With HSE06, we obtain for CaInAlP2 (#186) a calculated band gap of 1.02 eV.

Calculations on Cs3In8Pb (#119) with r2SCAN yield a volume of 37.6 Å³ per atom.

Calculations on Na4Ni3MnO8 (#166) with r2SCAN yield a volume of 9.9 Å³ per atom.

Calculations on Bi2CuCoO6 (R3) with r2SCAN+rVV10 yield a volume of 11.3 Å³ per atom.

Calculations on NaLiSe (#129) with r2SCAN yield a formation energy of -1.36 eV per atom.

Calculations on KGeCl3 (#19) with HSE06 yield a calculated band gap of 4.51 eV.

With PBE, we obtain for RbPdCrF6 (#216) a density of 4.16 g/cm³, an energy above competing phases of 89 meV/atom, a cohesive energy of 3.89 eV/atom and a states at Fermi level of 0.94 per eV per atom.

Calculations on Cs2Tl5SbF10 (#1) with r2SCAN+rVV10 yield a volume of 21.8 Å³ per atom.

Calculations on Cs2Hf2O5 (Fddd) with PBE yield a formation energy of -2.67 eV per atom.

Calculations on wurtzite ZnSe with the RPA on the volume (on PBEsol's orbitals) yield a volume by the RPA of 22.85 Å³ per atom. In the lab, it shows a volume of 22.39 Å³/atom (diffraction).

With r2SCAN, we obtain for Ru2MnGe (#63) a largest atomic moment of 3.47 μB, a magnetisation of 0.00 T, a size of the spin polarisation at Fermi level of 0.0 % and a lead of parallel spins over the best other order of -17 meV per magnetic atom. In experiments on Ru2MnGe (Fm-3m), the ordered moment is 3.8 μB (for Mn, neutron diffraction).

With r2SCAN+rVV10, we obtain for Nb3TeI4Br3 (#156) a volume of 30.2 Å³ per atom.

With r2SCAN+D4, we obtain for C3H3S2Br (Cmcm) a density of 2.11 g/cm³ and an energy above competing phases of 141 meV/atom.

Calculations on MgZrIr2 (#225) with r2SCAN yield a density of 12.76 g/cm³, a cohesive energy of 6.25 eV/atom and a states at Fermi level of 0.08 per eV per atom.

With DD-r2SCANH with spin-orbit coupling, we obtain for CaMg3Se4 (#156) an excess of the least direct gap over the band gap by DD-r2SCANH of 0.00 eV.

With r2SCAN, we obtain for Ta2VSn (P42/mmc) a magnetic moment of 0.00 μB per atom.

With r2SCAN, we obtain for SrPt4B4 (I4/m) a formation energy of -0.47 eV per atom.

With r2SCAN+U, we obtain for Sr2MnRuO6 (P4/mcc) a largest atomic moment of 3.37 μB, a magnetisation of 0.00 T, a size of the spin polarisation at Fermi level of 0.0 % and a lead of parallel spins over the best other order of -80 meV per magnetic atom.

With PBEsol, we obtain for Ba2PbTeO6 (#148) a formation energy of -1.98 eV per atom.

Calculations on NaBiS2 (#166) with PBE yield a volume of 24.5 Å³ per atom.

Calculations on LiNiAc2O6 (#225) with r2SCAN yield a volume of 11.7 Å³ per atom.

Calculations on Sn2C3Cl4 (#164) with r2SCAN+rVV10 yield a magnetic moment of 0.00 μB per atom.

With PBE, we obtain for BeBON (#160) a volume of 6.5 Å³ per atom.

Calculations on B2 LiF with r2SCAN yield a formation energy of -2.86 eV per atom. In the lab, LiF (Fm-3m) shows a formation enthalpy of -612 kJ/mol (standard enthalpy).

Calculations on Ca2TiReO6 (#14) (element: Re) with PBEsol+U+V (U and V by linear response) yield a band gap by PBEsol+U+V of 1.89 eV.

With r2SCAN, we obtain for Y3PdAg2Al3 (#189) a calculated band gap of 0.00 eV.

Calculations on Sr2Zn2HfN4 (#166) with r2SCAN yield a magnetic moment of 0.00 μB per atom.

With r2SCAN+U, we obtain for Pb2Mn7O9 (Amm2) a volume of 15.2 Å³ per atom.

With r2SCAN+rVV10, we obtain for Na3YV2O8 (#164) a volume of 14.3 Å³ per atom.

With r2SCAN, we obtain for Ga3AlN4 (Pm) a formation energy of -0.89 eV per atom.

Calculations on NbBO4 (I41/a) with r2SCAN yield a shear modulus of 138.2 GPa and a Young's modulus of 359 GPa.

With r2SCAN, we obtain for Y2MnRuO6 (#14) a density of 6.43 g/cm³ and a cohesive energy of 6.20 eV/atom.